Computed values

[DFT-PBE] rhombohedral Sc5Al2N7 (R-3m), under biaxial strain of +1% in the (0001) plane: lattice constant a = 3.145 Å, lattice constant c = 53.14 Å, density = 4.123 g/cm³, mean distance to the nearest neighbour = 2.205 Å, shortest distance from N to its first shell of neighbours = 2.136 Å, longest distance from N to its first shell of neighbours = 2.242 Å
[DFT-PBE] orthorhombic Y2Fe5Ni5 (Amm2), under biaxial strain of +3% in the (001) plane: lattice constant a = 8.271 Å, lattice constant b = 4.999 Å, lattice constant c = 8.501 Å, density = 7.091 g/cm³, mean distance to the nearest neighbour = 2.528 Å, shortest distance from Y to its first shell of neighbours = 2.771 Å
[DFT-PBE] Ga4Al4N5P3 (Pm), -1.5% uniaxial strain along [001]: lattice constant a = 4.830 Å, lattice constant b = 3.437 Å, lattice constant c = 13.76 Å, density = 3.995 g/cm³, mean distance to the nearest neighbour = 2.002 Å, shortest distance from Ga to its first shell of neighbours = 1.971 Å
[DFT-PBEsol] monoclinic CrTiCN (Cm): lattice constant a = 5.062 Å, lattice constant b = 2.991 Å, lattice constant c = 5.044 Å, density = 5.825 g/cm³, mean distance to the nearest neighbour = 2.052 Å, β of the conventional cell = 110.0 °
[DFT-r2SCAN] tetragonal KSrZrNbO6 (P4/nmm), under biaxial strain of +2.25% in the (001) plane: lattice constant a = 5.903 Å, lattice constant c = 8.089 Å, density = 4.794 g/cm³, mean distance to the nearest neighbour = 2.196 Å, shortest distance from K to its first shell of neighbours = 2.902 Å, longest distance from K to its first shell of neighbours = 2.953 Å
[DFT-PBEsol] monoclinic Sc2GeSiO7 (Cm), under biaxial strain of -1.6% in the (001) plane: lattice constant a = 6.359 Å, lattice constant b = 8.467 Å, lattice constant c = 4.886 Å, density = 3.900 g/cm³, mean distance to the nearest neighbour = 1.749 Å, shortest distance from Si to its first shell of neighbours = 1.602 Å
[DFT-PBEsol] orthorhombic BaSrZrTiO6 (Pmm2), -1.6% [001] uniaxial strain: lattice constant a = 4.079 Å, lattice constant b = 5.735 Å, lattice constant c = 5.628 Å, density = 5.802 g/cm³, mean distance to the nearest neighbour = 2.149 Å, shortest distance from O to its first shell of neighbours = 1.949 Å
[DFT-PBEsol] monoclinic Ir2CoAl3 (C2/m), -2.4% [010] uniaxial strain: lattice constant a = 12.44 Å, lattice constant b = 4.059 Å, lattice constant c = 7.322 Å, density = 11.45 g/cm³, mean distance to the nearest neighbour = 2.511 Å, shortest distance from Al to its first shell of neighbours = 2.497 Å
[DFT-PBE] hexagonal YVCo3B (P6/mmm): lattice constant a = 5.111 Å, lattice constant c = 6.693 Å
[DFT-r2SCAN] orthorhombic AuCuSn2 (Pnnm), +1% [010] uniaxial strain: lattice constant a = 5.263 Å, lattice constant b = 7.362 Å, lattice constant c = 4.321 Å, density = 9.877 g/cm³, mean distance to the nearest neighbour = 2.686 Å, shortest distance from Cu to its first shell of neighbours = 2.631 Å
[DFT-PBEsol] orthorhombic PdAuSn8 (C222), under biaxial strain of +2% in the (001) plane: lattice constant a = 6.594 Å, lattice constant b = 11.73 Å, lattice constant c = 6.387 Å, density = 8.421 g/cm³, mean distance to the nearest neighbour = 2.808 Å, shortest distance from Pd to its first shell of neighbours = 2.795 Å
[DFT-r2SCAN] tetragonal ordered Sc0.8In0.2N (I4/m), under biaxial strain of -1% in the (001) plane: lattice constant a = 7.116 Å, lattice constant c = 4.566 Å, density = 5.239 g/cm³, mean distance to the nearest neighbour = 2.200 Å, shortest distance from N to its first shell of neighbours = 2.184 Å, longest distance from N to its first shell of neighbours = 2.318 Å
[DFT-r2SCAN] tetragonal LaLuAl2O6 (I-42m), under biaxial strain of +2% in the (001) plane: lattice constant a = 5.362 Å, lattice constant c = 7.421 Å, density = 7.221 g/cm³, mean distance to the nearest neighbour = 1.995 Å, shortest distance from La to its first shell of neighbours = 2.473 Å, longest distance from La to its first shell of neighbours = 2.882 Å
[PBE+D3(BJ)] InGa3Te2Se2 (P3m1): lattice constant a = 3.992 Å, lattice constant c = 16.50 Å, density = 5.376 g/cm³, mean distance to the nearest neighbour = 2.580 Å, shortest distance from In to its first shell of neighbours = 2.611 Å, longest distance from In to its first shell of neighbours = 2.652 Å
[DFT-PBE] delafossite CuAlO2 (R-3m), under biaxial strain of +2.4% in the (0001) plane: lattice constant a = 2.951 Å, lattice constant c = 16.99 Å, density = 4.763 g/cm³, mean distance to the nearest neighbour = 1.899 Å, shortest distance from Al to its first shell of neighbours = 1.951 Å, longest distance from Al to its first shell of neighbours = 1.951 Å; vs measured: unstrained CuAlO2 (delafossite, R-3m): a = 2.86 Å (X-ray diffraction); unstrained CuAlO2 (rhombohedral, R-3m): density = 5.104 g/cm³ (X-ray)
[r2SCAN+D3(BJ)] Al2B4N5P (P3m1), at 1.5 GPa: lattice constant a = 2.850 Å, lattice constant c = 19.68 Å, density = 2.378 g/cm³, mean distance to the nearest neighbour = 1.657 Å, shortest distance from Al to its first shell of neighbours = 1.647 Å, longest distance from Al to its first shell of neighbours = 1.653 Å
[DFT-PBEsol] monoclinic Nb3CN2 (C2/m), under biaxial strain of -0.75% in the (001) plane: lattice constant a = 10.25 Å, lattice constant b = 3.089 Å, lattice constant c = 8.819 Å, density = 8.342 g/cm³, mean distance to the nearest neighbour = 2.178 Å, shortest distance from C to its first shell of neighbours = 2.169 Å
[DFT-PBEsol] hexagonal FeSe (P6_3/mmc), FM: lattice constant a = 3.720 Å, lattice constant c = 4.888 Å, density = 7.643 g/cm³, mean distance to the nearest neighbour = 2.458 Å; vs measured: FeSe (NiAs type, P63/mmc): a = 3.61, c = 5.87 Å (composition may deviate from nominal); FeSe (hexagonal, P63/mmc): density = 6.7 g/cm³ (298 K)
[DFT-r2SCAN] CaCu5-type LaCu5: lattice constant a = 5.145 Å, lattice constant c = 4.075 Å, density = 8.116 g/cm³, mean distance to the nearest neighbour = 2.596 Å; vs measured: a = 5.17, c = 4.12 Å (Zn5Ca type)
[DFT-PBEsol] Sn2GeSiO8 (Cmm2), -3% uniaxial strain along [001]: lattice constant a = 6.472 Å, lattice constant b = 6.497 Å, lattice constant c = 5.847 Å, density = 6.297 g/cm³, mean distance to the nearest neighbour = 1.861 Å, shortest distance from O to its first shell of neighbours = 1.778 Å
[DFT-PBE] zeta′-Au5Sn, under biaxial strain of -2.25% in the (0001) plane: lattice constant a = 5.047 Å, lattice constant c = 15.14 Å, density = 16.46 g/cm³, mean distance to the nearest neighbour = 2.899 Å, shortest distance from Sn to its first shell of neighbours = 2.914 Å, longest distance from Sn to its first shell of neighbours = 3.037 Å; vs measured: unstrained Au5Sn (ζ', R32): density = 16300 kg/m³; unstrained Au5Sn (R32): a = 5.092, c = 14.333 Å (diffraction)
[PBE+D3(BJ)] hexagonal ordered MoS1.5Te0.5 (P-6m2), under biaxial strain of +1% in the (0001) plane: lattice constant a = 3.259 Å, lattice constant c = 24.89 Å, density = 6.029 g/cm³, mean distance to the nearest neighbour = 2.490 Å, shortest distance from S to its first shell of neighbours = 2.424 Å, longest distance from S to its first shell of neighbours = 2.426 Å
[DFT-PBE] SnAl2HfO6 (P4/mmm), at 2 GPa: lattice constant a = 3.697 Å, lattice constant c = 7.486 Å, density = 7.257 g/cm³, mean distance to the nearest neighbour = 1.992 Å, shortest distance from Al to its first shell of neighbours = 1.833 Å, longest distance from Al to its first shell of neighbours = 1.911 Å
[r2SCAN+D3(BJ)] trigonal HfZr2S3Se3 (P3m1), -1.5% [11-20] uniaxial strain: lattice constant a = 3.706 Å, lattice constant c = 18.09 Å, density = 5.404 g/cm³, mean distance to the nearest neighbour = 2.587 Å, shortest distance from Zr to its first shell of neighbours = 2.549 Å, longest distance from Zr to its first shell of neighbours = 2.695 Å
[DFT-PBEsol] trigonal AlBN2 (P3m1), under biaxial strain of +4.5% in the (0001) plane: lattice constant a = 2.979 Å, lattice constant c = 4.586 Å, density = 3.100 g/cm³, mean distance to the nearest neighbour = 1.665 Å, shortest distance from B to its first shell of neighbours = 1.511 Å, longest distance from B to its first shell of neighbours = 1.511 Å
[DFT-PBE] rhombohedral Mn3TeO6 (R-3), under biaxial strain of +2% in the (0001) plane (remark: not the ground state): lattice constant a = 9.118 Å, lattice constant c = 10.62 Å, density = 5.064 g/cm³, mean distance to the nearest neighbour = 2.013 Å, shortest distance from O to its first shell of neighbours = 1.977 Å, longest distance from O to its first shell of neighbours = 2.284 Å; vs measured: unstrained Mn3TeO6 (Mg3TeO6 type, R-3): a = 8.875, c = 10.68 Å (X-ray diffraction), density = 5.31 g/cm³ (X-ray density)
[DFT-PBEsol] Ba3Au2 (R-3), -2% biaxial strain in the (0001) plane: lattice constant a = 9.748 Å, lattice constant c = 19.28 Å, density = 7.592 g/cm³, mean distance to the nearest neighbour = 3.274 Å, shortest distance from Au to its first shell of neighbours = 3.259 Å, longest distance from Au to its first shell of neighbours = 3.553 Å
[DFT-PBEsol] Na6S5O (P31m), +2.4% biaxial strain in the (0001) plane: lattice constant a = 7.609 Å, lattice constant c = 5.193 Å, density = 2.004 g/cm³, mean distance to the nearest neighbour = 2.281 Å
[DFT-PBEsol] L21 Ni2ZnGe, at p = 1.5 GPa: lattice constant a = 5.712 Å, density = 9.102 g/cm³, mean distance to the nearest neighbour = 2.473 Å, shortest distance from Ge to its first shell of neighbours = 2.473 Å, longest distance from Ge to its first shell of neighbours = 2.473 Å, change in volume = -0.821 %
[DFT-PBEsol] alpha-quartz SiO2, under biaxial strain of +1.2% in the (0001) plane: lattice constant a = 5.018 Å, lattice constant c = 5.445 Å, density = 2.521 g/cm³, mean distance to the nearest neighbour = 1.621 Å, shortest distance from O to its first shell of neighbours = 1.621 Å, longest distance from O to its first shell of neighbours = 1.624 Å; vs measured: unstrained SiO2 (α-quartz, P3121): a = 4.913, c = 5.405 Å; unstrained SiO2 (β-quartz (low-temperature, trigonal), P3121): density = 2.65 g/cm³ (298 K)
[DFT-PBEsol] rhombohedral ZnNi3O4 (R-3m): lattice constant a = 5.891 Å, lattice constant c = 7.185 Å, density = 7.048 g/cm³, mean distance to the nearest neighbour = 2.080 Å, shortest distance from Ni to its first shell of neighbours = 2.080 Å, longest distance from Ni to its first shell of neighbours = 2.080 Å
[DFT-PBEsol] rhombohedral Ga3PO7 (R3m): lattice constant a = 7.917 Å, lattice constant c = 6.758 Å, density = 4.782 g/cm³, mean distance to the nearest neighbour = 1.718 Å; vs measured: a = 7.897, c = 6.757 Å (single crystal, 293 K, single-crystal XRD), density = 4.807 g/cm³ (single crystal, 293 K, X-ray density, single-crystal XRD)